Simulation summary

| Compound | Space group | Method | Result | expt. |
|---|---|---|---|---|
| KIn₄ | I4/mmm | r²SCAN | first-neighbor distance r(In–In) 2.86 Å; shortest K–In distance 3.71 Å | - |
| Fe₂HfF₈ | I-42m | r2SCAN+U | stiffness matrix element C11 152 GPa; stiffness matrix element C12 102 GPa; stiffness matrix element C13 95.6 GPa; stiffness matrix element C33 220 GPa; stiffness matrix element C44 14.4 GPa; stiffness matrix element C66 68.7 GPa | - |
| NbMoS₄ | Pm | r2SCAN+rVV10 | hull distance 13 meV atom⁻¹; cohesive energy 5.28 eV atom⁻¹; ρ 4.70 g/cm^3 | - |
| Ca₃FeN₃ | Cmcm | r²SCAN | effective mass of electrons along the crystallographic b axis 2.2 m_e; m_e*[100] 6.3 m_e; conduction-band effective mass along c 6.8 m_e | - |
| Mg13Co | C2/m | r²SCAN | average partial charge on magnesium by Bader partitioning 0.68 e; average partial charge on cobalt by Bader partitioning -7.60 e | - |
| Zr₂GaSb₃ | P-4m2 | r²SCAN | DOS(E_F) 0.32 per eV per atom | - |
| LaPt₂CuGa | I-4m2 | r²SCAN | electronic density of states N(E_F) with SO coupling 0.45 per eV per atom | - |
| TbPdAs | Pnma | r²SCAN | bulk modulus B_0 116 GPa | - |
| Y₂CuGe₃ | Fmmm | r²SCAN | yttrium 4d occupation number per atom 2.2; normalized first moment of the occupied Y 4d projected density of states about E_F -2.60 eV; copper 3d occupation number per atom 9.7; normalized first moment of the occupied Cu 3d projected density of states about E_F -3.99 eV; germanium 4s occupation number per atom 1.3; normalized first moment of the occupied Ge 4s projected density of states about E_F -9.70 eV | - |
| Zr₄C₂AsS | P-6m2 | r²SCAN | Drude plasma energy ħΩ_p 3.72 eV; RMS Fermi velocity 4.81 ×10⁵ m/s; ρ_0 × λ 17.9 ×10⁻¹⁶ Ω m²; minimum unscreened plasma frequency 2.09 eV; Drude plasma energy (maximum over directions) 4.31 eV; ρλ product along the best axis 13.6 ×10⁻¹⁶ Ω m² | - |
| K₂Hg₂(SO₃)Cl₄ | P2₁/m | r²SCAN | calculated bandgap energy 2.70 eV | - |
| ordered TaGa₁.₅Al₀.₅ | C2/m | r²SCAN | DOS(E_F) 0.29 per eV per atom | - |
| MnRh₅S | P4/mmm | r²SCAN | volume 14.0 A^3/atom | - |
| TaMnGe | P-62m | r²SCAN | stiffness matrix element C11 265 GPa; stiffness matrix element C12 85.9 GPa; stiffness matrix element C13 127 GPa; stiffness matrix element C33 231 GPa; stiffness matrix element C44 135 GPa | - |
| Ta4C3 | R3m | r²SCAN | Drude plasma energy ħΩ_p 2.05 eV; RMS Fermi velocity 3.26 ×10⁵ m/s; ρ_0 × λ 41.2 ×10⁻¹⁶ Ω m²; minimum unscreened plasma frequency 1.79 eV; Drude plasma energy (maximum over directions) 2.16 eV; ρλ product along the best axis 35.6 ×10⁻¹⁶ Ω m² | - |
| Ba₂Cu₂In | C2/c | r²SCAN | electric field gradient V_zz at Ba 8.02 ×10²¹ V/m²; EFG asymmetry parameter η at the Ba site 0.82; magnitude of e²qQ/h at the Ba site 45.7 MHz; highest Ba NQR frequency 25.3 MHz; electric field gradient V_zz at Cu 6.75 ×10²¹ V/m²; EFG asymmetry parameter η at the Cu site 0.27 | - |
| SrTc₂F₁₁ | I4/mcm | r²SCAN | electric field gradient V_zz at Sr 2.92 ×10²¹ V/m²; EFG asymmetry parameter η at the Sr site 0.04; magnitude of e²qQ/h at the Sr site 21.5 MHz; highest Sr NQR frequency 3.59 MHz; electric field gradient V_zz at Tc -11.7 ×10²¹ V/m²; EFG asymmetry parameter η at the Tc site 0.61 | - |
| Ti₄Pd₂Zn | R-3m | r²SCAN | Drude plasma energy ħΩ_p 2.36 eV; RMS Fermi velocity 2.50 ×10⁵ m/s; ρ_0 × λ 24.3 ×10⁻¹⁶ Ω m²; minimum unscreened plasma frequency 2.29 eV; Drude plasma energy (maximum over directions) 2.50 eV; ρλ product along the best axis 23.5 ×10⁻¹⁶ Ω m² | - |
| YNb₂Ge₂ | I4/mmm | r²SCAN | interband contribution to ε_2 at 3 eV 17; interband contribution to ε_2 at 5 eV 10 | - |
| LaIr₂SnSb | P4/nmm | r²SCAN | DOS(E_F) 0.49 per eV per atom | - |
| Fe₂As | P4/nmm | r²SCAN | logarithmic derivative of the magnetic moment with respect to volume 0.60; bulk modulus 107 GPa | bulk modulus 168.6 GPa (high-pressure synchrotron X-ray diffraction) |
| SrIn₂Ge | P2₁/m | r²SCAN | DOS(E_F) 0.27 per eV per atom | - |
| BaCo2Ge2 | Fddd | r²SCAN | shortest Co–Ge distance 2.34 Å; shortest Ba–Ge distance 3.39 Å | - |
| BiCrGeO₅ | P-1 | r2SCAN+U | hull distance 33 meV atom⁻¹; ρ 7.07 g/cm^3; formation energy per atom including spin-orbit coupling -1.835 eV atom⁻¹ | - |
| C₁₄H₁₆N₂S | P-1 | r2SCAN+rVV10 | stiffness matrix element C44 9.5 GPa; stiffness matrix element C55 9.1 GPa; stiffness matrix element C66 6.3 GPa; stiffness matrix element C14 -1.1 GPa; stiffness matrix element C15 -1.0 GPa; stiffness matrix element C16 -0.7 GPa | - |
| Rb₄TlBr₅ | I4/m | r2SCAN+rVV10 shifted to the HSE06 gap | n(E ⊥ c) at 589 nm 1.75; real part of the refractive index for E ∥ c at 589 nm 1.77 | - |
| W₂MnFe₃ | P6₃/mmc | r²SCAN | E_f 0.14 eV atom⁻¹ | - |
| Tl₅BiF₈ | R-3m | HSE06 | calculated bandgap energy 4.37 eV | - |
| C₂₁H₄₄LiN₃Si₂ | P1 | r2SCAN+rVV10 | stiffness matrix element C24 0.0 GPa; stiffness matrix element C25 -0.9 GPa; stiffness matrix element C26 -0.7 GPa; stiffness matrix element C34 0.3 GPa; stiffness matrix element C35 -1.6 GPa; stiffness matrix element C36 1.2 GPa | - |
| HfVO₄ | P2/c | r2SCAN+U | modulus of rigidity 104 GPa; Young's modulus (Y) 273 GPa; Poisson's coefficient ν 0.31; ρ 7.90 g/cm^3; bulk modulus 242 GPa; universal anisotropy index A^U 0.25 | - |
| Pr₃EuAl₄O₁₂ | C2 | r²SCAN | electron effective mass along a direction 2° from [100] 5.0 m_e; effective mass of electrons along the crystallographic b axis 16 m_e | - |
| Na₂SbO(OH)₅ | P-1 | r²SCAN | average Bader volume of Na 8.7 Å^3; average Bader volume of Sb 9.0 Å^3; average Bader volume of O 16.1 Å^3; average Bader volume of H 1.6 Å^3 | - |